Calculated properties

Al2BP3 (P3m1) (at 1.5 GPa) was studied in r²SCAN, where its lattice constant a equals 3.633 Å, its lattice constant c equals 9.091 Å, its density equals 2.519 g/cm³, its mean distance to the nearest neighbour equals 2.163 Å, its shortest distance from P to its first shell of neighbours equals 1.966 Å and its longest distance from P to its first shell of neighbours equals 2.355 Å.
ordered Hf0.5Zr0.5O2 (No. 119) (-0.75% (001) biaxial strain) was studied in r²SCAN, where its lattice constant a equals 3.966 Å, its lattice constant c equals 10.70 Å, its density equals 6.587 g/cm³, its mean distance to the nearest neighbour equals 2.052 Å, its shortest distance from O to its first shell of neighbours equals 2.046 Å and its longest distance from O to its first shell of neighbours equals 2.169 Å.
Within GGA-PBEsol, ordered Hf0.5Ti0.5Nb3 (No. 65) is found to have a lattice constant a of 6.558 Å, a lattice constant b of 9.311 Å, a lattice constant c of 4.655 Å, a density of 9.159 g/cm³ and a mean distance to the nearest neighbour of 2.825 Å.
Cd1 Mg1 O4 V1 (No. 8) was studied in r²SCAN, where its lattice constant a equals 11.61 Å, its lattice constant b equals 3.168 Å, its lattice constant c equals 5.068 Å, its density equals 4.869 g/cm³, its mean distance to the nearest neighbour equals 1.931 Å and its β of the conventional cell equals 113.0 °.
Br3 Cl3 Rb2 Te1 (No. 8) was studied in r²SCAN, where its lattice constant a equals 10.58 Å, its lattice constant b equals 10.63 Å, its lattice constant c equals 7.512 Å, its density equals 3.565 g/cm³, its mean distance to the nearest neighbour equals 2.817 Å and its β of the conventional cell equals 134.7 °.
Pt3Ni2Au (P4/mmm) (at 2.5 GPa) was studied in GGA-PBEsol, where its lattice constant a equals 2.725 Å, its lattice constant c equals 11.11 Å, its density equals 18.11 g/cm³, its mean distance to the nearest neighbour equals 2.600 Å, its shortest distance from Pt to its first shell of neighbours equals 2.571 Å and its longest distance from Pt to its first shell of neighbours equals 2.865 Å.
Within r²SCAN, Al1 P3 (No. 166) is found to have a lattice constant a of 7.141 Å, a lattice constant c of 9.306 Å, a density of 2.907 g/cm³ and a mean distance to the nearest neighbour of 2.274 Å.
ordered Ga0.5Al0.5As0.75Sb0.25 (No. 35) was studied in r²SCAN, where its lattice constant a equals 8.197 Å, its lattice constant b equals 8.207 Å, its lattice constant c equals 5.792 Å, its density equals 4.601 g/cm³ and its mean distance to the nearest neighbour equals 2.494 Å.
Within r²SCAN, 4H-Ag (P63/mmc) (+2% biaxial strain in the (0001) plane) is found to have a lattice constant a of 2.968 Å, a lattice constant c of 9.301 Å, a density of 10.10 g/cm³, a mean distance to the nearest neighbour of 2.888 Å, a shortest distance from Ag to its first shell of neighbours of 2.888 Å and a longest distance from Ag to its first shell of neighbours of 2.968 Å. In experiments on unstrained Ag (Fm-3m), the density is 10.5 g/cm³ (pure). In experiments on unstrained Ag (P63/mmc), a = 2.886, c = 10 Å (diffraction).
ordered Ba0.5Sr0.5Te (No. 123) was studied in r²SCAN, where its lattice constant a equals 4.881 Å, its lattice constant c equals 6.901 Å, its density equals 4.850 g/cm³, its mean distance to the nearest neighbour equals 3.450 Å and its shortest distance from Sr to another atom equals 3.450 Å.
Cd1 Hg2 S5 Se1 Zn3 (No. 8) (+3.6% (001) biaxial strain) was studied in HSE, where its lattice constant a equals 18.36 Å, its lattice constant b equals 4.155 Å, its lattice constant c equals 7.850 Å, its density equals 5.418 g/cm³, its mean distance to the nearest neighbour equals 2.462 Å and its shortest distance from Hg to its first shell of neighbours equals 2.551 Å.
GaAl4BAs6 (Cm) was studied in r²SCAN, where its lattice constant a equals 20.37 Å, its lattice constant b equals 3.893 Å, its lattice constant c equals 6.436 Å, its density equals 4.153 g/cm³, its mean distance to the nearest neighbour equals 2.331 Å and its β of the conventional cell equals 90.08 °.